orthorhombic TaNb₂N₃ (Amm2); DFT (PBEsol); a-axis lattice constant: 2.862 Å; unit-cell parameter b: 2.931 Å; c-axis lattice parameter: 15.23 Å; crystal density: 10.62 g/cm³; average distance from each atom to its closest neighbor: 2.209 Å
tetragonal HfZr₃Ni₂ (P4mm); DFT (PBEsol); formation energy per atom: -0.3 eV/atom
Cd4SSeTe2 (R3m); DFT (r2SCAN); lowest zone-center optical phonon frequency (negative if imaginary): 23.80 cm^-1; mean κ_lat (T = 300 K): 3.368 W/m-K; in-plane (⊥ c) lattice thermal conductivity at 300 K: 3.608 W/m-K; average lattice thermal conductivity of the isotopically pure crystal at 300 K: 3.413 W/m-K
rhombohedral CrSiTe₃ (R3̄), +0.8% uniaxial strain parallel to [11̄00]; r2SCAN+D3(BJ) (remark: without LO-TO splitting); maximum zone-center phonon frequency (no LO-TO splitting): 517 cm^-1 [observed: unstrained CrSiTe3 (R-3): highest zone-centre phonon 518.4 cm⁻¹ (single crystal, high-resolution Raman)]
Ti3B2 (P4/mbm), on the lattice of V3B2; HISS; N(E) within ~0.2 eV of E_F: 0.663 states/eV per atom
hexagonal Li₂Sr₂PAs (P6̄m2); DFT (PBEsol); formation energy per atom: -1.0 eV/atom
tetragonal Li₂CdI₄ (I4̄2m); DFT (PBEsol); m_h* (harmonic average over directions): 0.830 m_e; Voigt–Reuss–Hill shear modulus: 4.57 GPa; Young's modulus E in the Hill approximation: 11.91 GPa; C11: 12.88 GPa; C12: 7.18 GPa
cubic Sc₂IrCu (Fm3̄m); DFT (PBEsol); volume: 16 Å3/atom
alpha-BaHfP₂O₈, -0.75% uniaxial strain parallel to [001]; DFT (PBEsol); lowest zone-center optical phonon frequency (negative if imaginary): 29.74 cm^-1; one-third of the trace of the high-frequency dielectric tensor: 3.043; long-wavelength index of refraction (isotropic average): 1.744
cubic TaV₃C₄ (Pm3̄m); DFT (PBEsol); volume: 9 Å3/atom
ScNi2In (Fm-3m); DFT (PBEsol); N(E) within ~0.2 eV of E_F: 0.604 states/eV per atom; mean Fermi speed: 4.940 10⁵ m/s; directionally averaged bare plasma frequency: 5.330 eV; orientationally averaged ρλ figure of merit: 9.069 10⁻¹⁶ Ω m²
tetragonal TaNi (P4/mmm); WC; N(E) within ~0.2 eV of E_F: 0.947 states/eV per atom; mean Fermi speed: 4.442 10⁵ m/s
tetragonal BaLaCuO₄ (I4mm); r2SCAN+D4; volume: 14 Å3/atom
IO2F (Cc), +2% biaxial strain in the (010) plane; rVV10; volume: 16 Å3/atom
tetragonal CrP (I4₁md); HSEsol; computed E_g: 0.0 eV
tetragonal Cd₂CuInS₄ (I4̄2m); DFT (PBEsol) (remark: doubtful: the gap is so narrow that the bands may be inverted); average electron effective mass: 0.05 m_e